{"compound": "B2 YZn", "space_group": "Pm-3m", "method": "MACE-MPA-0 (machine-learned potential)", "E_f [eV/atom]": -0.4, "observed": "formation enthalpy -89.79 kJ/mol, or -0.4653 eV/atom (powder, 298 K, zinc vapour pressure by dew point)"}
{"compound": "monoclinic NaSc2AuO4", "space_group": "C2/m", "method": "WC", "remark": "doubtful", "direction-averaged hole mass mh (harmonic mean) [m_e]": 0.649}
{"compound": "monoclinic TaNb2W3C5", "space_group": "Cm", "method": "PBE", "density of states within about 0.4 eV of the Fermi energy [states/eV per atom]": 0.392}
{"compound": "trigonal HfTe2", "space_group": "P-3m1", "method": "LDA", "density of states within about 0.2 eV of the Fermi energy [states/eV per atom]": 0.307, "Fermi velocity averaged over the Fermi surface [10⁵ m/s]": 5.193}
{"compound": "orthorhombic ZrTa2NbN4", "space_group": "Cmmm", "system": "at 3 GPa", "method": "r2SCAN", "unit-cell edge length a [Å]": 6.249, "length of lattice vector b [Å]": 8.857, "cell parameter along the c axis [Å]": 3.148, "density [g/cm^3]": 11.47, "average nearest-neighbor distance [Å]": 2.209, "shortest N–neighbor distance in the first coordination shell [Å]": 2.201}
{"compound": "rhombohedral In4Al3P3As4", "space_group": "R3m", "system": "-0.5% biaxial strain in the (0001) plane", "method": "PBE", "remark": "doubtful: the gap is so narrow that the bands may be inverted", "direction-averaged hole mass mh (harmonic mean) [m_e]": 0.111}
{"compound": "antiperovskite Co3SnC", "method": "PBEsol", "density [g/cm^3]": 9.368, "average nearest-neighbor distance [Å]": 2.053, "unit-cell edge length a [Å]": 3.792, "average Co-site bond length (2 nearest neighbors) [Å]": 1.896, "observed": "a = 3.812 Å (298 K, powder X-ray diffraction)"}
{"compound": "rutile SnO2", "system": "-1% uniaxial strain along [001]", "method": "PBEsol", "strain energy [meV/atom]": 1.204, "uniaxial stress (+ tensile, − compressive) [GPa]": -3.068}
{"compound": "trigonal ordered Sn0.5Si0.5C", "space_group": "P3m1", "system": "-1.5% biaxial strain in the (0001) plane", "method": "PBEsol", "remark": "without LO-TO splitting", "highest phonon wavenumber at q = 0 (without LO–TO splitting) [1/cm]": 809}
{"compound": "Sn2Ge2SeTe3", "system": "freestanding sheet, -0.8% biaxial strain in its plane", "method": "rev-vdW-DF2", "average nearest-neighbor distance [Å]": 2.793, "vertical height h between the lowest and highest atoms [Å]": 8.911, "shortest Se–neighbor distance in the first coordination shell [Å]": 2.735, "d_max from Se to its first coordination shell [Å]": 2.889}
{"compound": "orthorhombic Ge7C", "space_group": "Amm2", "method": "GFN1-xTB (tight binding)", "remark": "without LO-TO splitting", "highest phonon wavenumber at q = 0 (without LO–TO splitting) [1/cm]": 379}
{"compound": "orthorhombic ordered Mg0.25Zn0.75O", "space_group": "Pmm2", "system": "+0.75% biaxial strain in the (001) plane", "method": "PBE", "lowest Γ-point phonon frequency excluding acoustic modes (imaginary reported as negative) [1/cm]": 100.8}